At the HISS level, an Al7In6(10-11) slab (space group R-3m) (14.3 Å film) shows a theoretical band-gap energy of 0.00 eV.
According to sX-LDA, CoIrP2Sb2 (space group Pc) has a theoretical band-gap energy of 0.19 eV.
At the r2SCAN meta-GGA level, an Au3Hf2(1 1 0) slab (space group I4/mmm) (7.3 Å film) shows a theoretical band-gap energy of 0.00 eV.
According to RS-DDH, β-sodium disulfide has a theoretical band-gap energy of 3.03 eV.
According to DFT (PBEsol), Ge2O3Se (space group P21) has a theoretical band-gap energy of 1.99 eV.
At the HSE06 hybrid DFT level, an IrRh2Ti3(1 0 1) slab (space group P4/mmm) (8.4 Å film) shows a theoretical band-gap energy of 0.00 eV.
According to HSE06 hybrid DFT, the (010) surface of Bi2InO4F (space group C2/m) (3.4 Å film) has a theoretical band-gap energy of 4.59 eV.
At the DFT (PBEsol) level, ordered Ta0.5Nb0.5W2 (space group P-3m1) shows a theoretical band-gap energy of 0.00 eV.
According to HISS, a (001) thin film of ordered Ta0.8Nb0.2C (about 9 Å thick, with V for the outermost Ta) has a theoretical band-gap energy of 0.00 eV.
According to HSE06+D3, As4Se3SBr4 (space group Cm) has a theoretical band-gap energy of 1.76 eV.
According to HSE06 hybrid DFT, DyVO4 (space group I41/amd) has a theoretical band-gap energy of 3.90 eV. Experiment gives it a band gap of 3.72 eV (powder, diffuse reflectance).
According to DFT (PBEsol), a (110) film of PbZrF6 (about 9 Å thick, with Br for the outermost F) has a theoretical band-gap energy of 3.42 eV.
At the r2SCAN+rVV10 level, AlCNb (space group P4/nmm) shows a theoretical band-gap energy of 0.00 eV.
According to HSE06 hybrid DFT, the (001) surface of WSTe (space group F-43m) (15.2 Å film) has a theoretical band-gap energy of 0.00 eV.
According to r2SCAN meta-GGA, CaPZr (space group P4/nmm) has a theoretical band-gap energy of 0.00 eV.
At the RS-DDH level, ordered Mg0.2Zn0.8Se0.2Te0.1S0.7 (space group Pm) shows a theoretical band-gap energy of 2.21 eV.
At the N12 level, In4AlAsSb4 (space group Cm) shows a theoretical band-gap energy of 0.00 eV.
According to DFT (PBEsol), a BiLuO4(0 1 0) slab (space group C2/c) (16.4 Å film) has a theoretical band-gap energy of 0.67 eV.
At the TASK level, a H4K2Mg(1 0 0) slab (space group I4/mmm) (10.0 Å film) (remark: doubtful: the result may have an error that comes from the set-up or the analysis) shows a theoretical band-gap energy of 3.65 eV.
At the HSE06 hybrid DFT level, CuGaU (space group P63/mmc) shows a theoretical band-gap energy of 0.00 eV.
At the r2SCAN meta-GGA level, an AgHgIS(0 1 0) slab (space group P212121) (7.6 Å film) shows a theoretical band-gap energy of 2.17 eV.
According to SCAN, a PbSn2Te3(0 1 0) slab (space group Immm) (15.9 Å film) has a theoretical band-gap energy of 0.49 eV.
At the HSEsol level, an AlMgY(10-10) slab (space group P63/mmc) (17.4 Å film) shows a theoretical band-gap energy of 0.00 eV.
At the r2SCAN meta-GGA level, CuPt2Ti2 (space group Fmm2) shows a theoretical band-gap energy of 0.00 eV.
According to HSE06 hybrid DFT, Rb3TlLa2In2O8 (space group C2/m) has a theoretical band-gap energy of 2.88 eV.
At the HSE06 hybrid DFT level, a (001) thin film of MgPtSc (about 8 Å thick (on the ordered crystal's own axes), with Hf for the outermost Sc) shows a theoretical band-gap energy of 0.00 eV.
At the HSE06 hybrid DFT level, an AlMn2(1 1 0) slab (space group I4/mmm) (9.7 Å film) shows a theoretical band-gap energy of 0.00 eV.
At the HSE06 hybrid DFT level, AgI2In4LiSe6 (space group P1) shows a theoretical band-gap energy of 1.78 eV.
At the HISS level, a Co3Fe5NiPd(1 1 0) slab (space group P4mm) (3.8 Å film) shows a theoretical band-gap energy of 0.00 eV.
At the PBEsol+D3(BJ) level, S6Sn5 (space group C2/m) shows a theoretical band-gap energy of 0.30 eV.
According to HSE06 hybrid DFT, Cs4O4Rh (space group C2/m) has a theoretical band-gap energy of 2.41 eV.
According to HISS, CeBr3 (cerium bromide) (space group P63/m) (remark: doubtful: the run may have ended in a false, metastable or unconverged electronic or spin state) has a theoretical band-gap energy of 4.68 eV. In experiments on CeBr3 (P63/m), the optical gap is 3.6 eV (film, lowest absorption peak).